First-principles data

According to PBEsol, an orthorhombic VScGe2Si2(010) slab (space group Amm2, #38) (thickness t = 7.3 Å) has a vacuum work function of 4.47 eV. At the PBEsol level, a hexagonal Pd2As(10-10) slab (space group P-62m, #189) (thickness t = 11.6 Å) shows a vacuum work function of 4.87 eV. At the LDA level, a copper(110) slab (thickness t = 7.5 Å) shows a vacuum work function of 4.81 eV. When the (110) surface of Cu (Fm-3m) is measured, the work function is 4.48 eV (single crystal, (110) face, photoelectric yield). At the PBEsol level, a tetragonal ditantalum silicide(101) slab (space group I4/mcm, #140) (thickness t = 3.9 Å) shows a vacuum work function of 4.05 eV. According to r2SCAN, the (11-20) surface of HfZr (space group P-6m2) (9.5 Å film) has a vacuum work function of 3.12 eV. According to PBEsol, an orthorhombic manganese arsenide(100) slab (space group Pnma, #62) (thickness t = 5.4 Å) has a vacuum work function of 4.70 eV. According to PBE, the (010) surface of VW3Si8 (space group Immm) (7.9 Å film) has a vacuum work function of 4.41 eV. According to PBEsol, a (100) film of CoNiCu (about 12 Å thick ({0001} on the underlying hexagonal axes), with Rh for the outermost Co) has a vacuum work function of 5.50 eV. At the WC level, the (110) surface of L10 NiPt (space group P4/mmm) (5.7 Å film) shows a vacuum work function of 5.30 eV. At the revPBE level, a monoclinic WGeSi(100) slab (space group C2/m, #12) (thickness t = 12.4 Å) shows a vacuum work function of 4.34 eV. According to r2SCAN, a two-dimensional (2D) nanosheet of trigonal HfSTe (space group P3m1, #156) (4-layer slab) (remark: doubtful) has a vacuum work function of 4.69 eV. At the PBE level, a cubic SnPd2Li(110) slab (space group Fm-3m, #225) (thickness t = 4.5 Å) shows a vacuum work function of 4.09 eV. At the PBE level, an orthorhombic Nb5TaP6(010) slab (space group Imm2, #44) (thickness t = 15.1 Å) shows a vacuum work function of 4.59 eV. According to PBEsol, a tetragonal TlAuSe2(100) slab (space group I-4m2, #119) (thickness t = 5.5 Å) (remark: doubtful: the cells may differ in a second way, such as a distortion that only some of them made, so their differences needn't come from the stated change) has a vacuum work function of 4.88 eV. According to PBEsol, a rhombohedral MoRu(11-20) slab (space group R-3m, #166) (thickness t = 8.3 Å) has a vacuum work function of 4.01 eV. At the PBEsol level, a B2 ZnCu(110) slab (thickness t = 8.2 Å) shows a vacuum work function of 4.73 eV.